Computed values

[r2SCAN] beta-GaS (space group P63/mmc, #194), element: S: energy of a vacancy of S in a face = 3.27 eV
[r2SCAN] Sc3PN (space group Pnma, #62): bulk modulus = 127 GPa
[HSE06+D3] HfSe3 (space group P21/m, #11): net moment = 0.00 μB per atom
[r2SCANh] ZnBe15Si16As32 (space group I-4, #82): volume = 19.0 Å³ per atom
[HSE06] alpha-SnO: calculated least direct gap = 2.58 eV, calculated band gap with spin-orbit coupling = 0.27 eV [measured: smallest direct gap 2.27 eV, band gap 0.7 eV]
[r2SCAN] Al4FeY (space group Pmma, #51): volume = 17.1 Å³ per atom
[r2SCAN] Sc4GeN3 (space group P63/mmc, #194): shear modulus = 120 GPa, Young's modulus = 289 GPa
[r2SCAN] Sr2WO5 (space group Pnma), (101) surface: surface energy = 0.65 J/m²
[r2SCAN+rVV10] CuHfGe2 (space group P4/nmm, #129): volume = 16.0 Å³ per atom
[r2SCAN] Cu2AgSbSe4 (space group I-42m, #121), (001) slab: ionization potential = 5.10 eV
[r2SCAN+rVV10] PdLi2Sb (space group Fm-3m, #225), (111) slab: work function = 3.89 eV
[HSE06] Ca3Zr2O7 (space group Cmcm): calculated least direct gap = 5.05 eV
[OFR2] L12 TaCo3 (space group Pm-3m): density = 12.84 g/cm³, states at Fermi level = 0.67 per eV per atom [measured: density 12.25 g/cm³ (α, Cu3Au type, X-ray density, metastable phase, X-ray diffraction)]
[r2SCAN] NiWO4 (space group P2/c), (120) surface: surface energy = 1.02 J/m²
[r2SCAN+rVV10] MgGa2SiN4 (space group Pmn21), (110) surface, atoms: as cut: semilocal ionisation energy = 5.36 eV, semilocal electron affinity = 1.76 eV
[RPA on RPBE's orbitals, for r2SCAN's lowest face] BeLiAs (space group P4/nmm, #129): surface energy by the RPA = 0.46 J/m²
[r2SCAN+rVV10] LiScTeSe (space group P3m1): bulk modulus = 42 GPa
[r2SCAN, at 300 K with vibrations] Ga3Sr3N5 (space group P-1, #2): volume at 300 K with vibrations by r2SCAN = 15.50 Å³ per atom
[HSE06] HfCaSi2O7 (space group C2, #5): net moment = 0.00 μB per atom
[r2SCAN] Hf5Ge3N (space group P63/mcm, #193), ISPIN = 1: energy of formation = -1.06 eV per atom
[r2SCAN] Al5Mn2 (space group P63/mmc, #194), (11-20) slab, slab: large: adsorption energy of Cl by r2SCAN = -1.56 eV
[r2SCAN+rVV10] Hf3LiN4 (space group I4/mmm, #139): bulk modulus = 247 GPa
[PBEsol] NiVB (space group Pnma, #62): net moment = 0.00 μB per atom
[r2SCAN] Ca5Si2N6 (space group C2/m, #12): electronic permittivity by r2SCAN = 4.73